First-principles data

According to rSCAN, Cu2Co (I4/mmm, no. 139) has a N(E) within ~0.2 eV of EF of 0.678 states/eV per atom, a Fermi velocity averaged over the Fermi surface of 4.036 10⁵ m/s, a DOS spin polarization near EF of -59.56 % and a largest on-site spin moment of 1.904 Bohr magnetons.
At the r2SCAN meta-GGA level, GaIn2As3 (I-4m2, no. 119) shows a C11 of 112.1 GPa, a C12 of 24.75 GPa, a C13 of 46.19 GPa and a C33 of 92.58 GPa.
According to PBE+D3(BJ), Bi2Sb2Se3Te3 (R3m, no. 160) (-1% biaxial strain in the (0001) plane) has an energy relative to the unstrained structure of 1.480 meV/atom and an average of the two in-plane principal stresses (tension taken as positive) of -0.795 GPa.
At the PET-OMat-S (machine-learned potential) level, SnGeSe2 (R-3m, no. 166) (+1.2% uniaxial strain along [11-20]) shows a lowest optical-branch frequency at the BZ center (negative for an imaginary mode) of -84.98 1/cm.
At the DFT (PBEsol) level, NiCo3Si8 (R-3m, no. 166) shows a calculated VBM–CBM gap of 0.00 eV.
According to DFT (PBEsol), GaAlN2 (P3m1) (-0.5% biaxial strain in the (0001) plane) has an energy relative to the unstrained structure of 0.761 meV/atom and an average of the two in-plane principal stresses (tension taken as positive) of -2.250 GPa.
According to r2SCAN+rVV10, VMo2WTe8 (Pm, no. 6) (+2.4% biaxial strain in the (001) plane) has an average volume per atom of 26.0 Å³/atom.
At the DFT (PBE) level, AlGe2TaO6 (Fm-3m) (at 5 GPa) shows a harmonic mean of the directional hole effective masses of 0.412 m₀.
According to B3LYP, CaMnC2O6 (R-3) has a calculated VBM–CBM gap of 5.26 eV.
According to DFT (PBEsol), η2-CuAl has a N(E) within ~0.2 eV of EF of 0.204 states/eV per atom.
At the GFN1-xTB (tight binding) level, simple cubic tin shows an average volume per atom of 24.4 Å³/atom. Experimentally, Sn (I41/amd) has a volume of 27.05 Å³/atom (diffraction).
According to DFT (PBE), Zr4CP4 (I4/mmm, no. 139) (remark: doubtful: it includes the strain energy of another functional's geometry) has a heat of formation of -0.58 eV/atom.
According to LAK, barium nickel fluoride (Cmc2_1, no. 36) (+1.5% uniaxial strain along [100]) (remark: doubtful) has an electron effective mass of 1.90 m₀.
At the PET-MAD-S 1.6 (machine-learned potential) level, La2Zr2O7 (Fd-3m) (-1% uniaxial strain along [110]) shows an average volume per atom of 14.2 Å³/atom. In the lab, unstrained La2Zr2O7 (Fd-3m) shows a volume of 14.35 Å³/atom (diffraction).
According to DFT (PBEsol), NbTeF2 (P4/mmm) (+2.4% biaxial strain in the (001) plane) (remark: without LO-TO splitting) has a maximum zone-center phonon frequency (no LO-TO splitting) of 430 1/cm.
According to GFN1-xTB (tight binding), WMo3S8 (Pmm2) (remark: doubtful: it relaxed to a cell whose proportions differ from the given one's by over 8%) has a K0 of 56 GPa.
At the DFT (PBE) level, CsCl-type CuTi shows a C12 of 112.3 GPa, a C44 of 67.45 GPa and a largest on-site spin moment of 0.610 Bohr magnetons.
At the SevenNet-l3i5 (machine-learned potential) level, zinc tin nitride (R3m, no. 160) (remark: without LO-TO splitting) shows a maximum zone-center phonon frequency (no LO-TO splitting) of 609 1/cm.
At the DFT (PBEsol) level, CuCoRu2 (Pmmm, no. 47) (+3% biaxial strain in the (001) plane) (remark: doubtful) shows a lattice constant a of 2.642 Å, a unit-cell edge length b of 3.783 Å, a c lattice constant of 4.979 Å, a theoretical density of 10.83 g/cm3, an average distance from each atom to its closest neighbor of 2.480 Å and a min. Co–1NN distance of 2.489 Å.
According to DFT-LDA, VWNb2S8 (P3m1, no. 156) has a N(E) within ~0.4 eV of EF of 0.538 states/eV per atom, a DOS spin polarization near EF of -3.36 % and a largest on-site spin moment of 0.355 Bohr magnetons.
According to PBE+D3(BJ), ZrHfS4 (P-3m1, no. 164) (-2.4% biaxial strain in the (0001) plane) has a harmonic mean of the directional hole effective masses of 0.397 m₀, an energy relative to the unstrained structure of 13.97 meV/atom and an average of the two in-plane principal stresses (tension taken as positive) of -4.379 GPa.
At the r2SCAN meta-GGA level, AlBiO3 (R3m, no. 160) (-1.2% biaxial strain in the (0001) plane) shows an energy relative to the unstrained structure of 4.418 meV/atom and an average of the two in-plane principal stresses (tension taken as positive) of -5.000 GPa.
According to PET-OMAD-S (machine-learned potential), Pd7Li (Fm-3m, no. 225) has a polycrystalline longitudinal sound velocity of 4.673 km/s, an aggregate shear-wave velocity VS of 2.159 km/s and a Debye temperature from elastic constants of 298.8 K.
At the DFT (PBE) level, MgSrS2 (R-3m, no. 166) (+2% uniaxial strain along [11-20]) (remark: without LO-TO splitting) shows a maximum zone-center phonon frequency (no LO-TO splitting) of 270 1/cm.
At the PET-OMat-S (machine-learned potential) level, In3GaO6 (R3) shows an average volume per atom of 12.4 Å³/atom.
According to DFT (PBE), niobium monoxide (Pm-3m, no. 221) (-1% biaxial strain in the (001) plane) (remark: without LO-TO splitting) has a maximum zone-center phonon frequency (no LO-TO splitting) of 528 1/cm.
At the DFT (PBEsol) level, Pb3S2Se (I4/mmm) (+0.5% uniaxial strain along [001]) shows a calculated VBM–CBM gap of 0.16 eV.
According to PET-OMat-S (machine-learned potential), Ni6ZrHf (P-6m2, no. 187) has a K0 of 178 GPa.
At the DFT (PBE) level, YInScN3 (P-3m1, no. 164) (+0.75% biaxial strain in the (0001) plane) shows an average volume per atom of 13.2 Å³/atom.
At the DFT (PBEsol) level, CSi2 (I-4m2, no. 119) shows a K0 of 156 GPa.
At the DFT (PBEsol) level, FeNaKF4 (I4mm, no. 107) (at 9 GPa) shows a net magnetic moment μ of 0.00 μB per atom.
According to DFT-LDA, AlCu2ScO4 (P-3m1, no. 164) (remark: doubtful) has a harmonic mean of the directional hole effective masses of 1.284 m₀.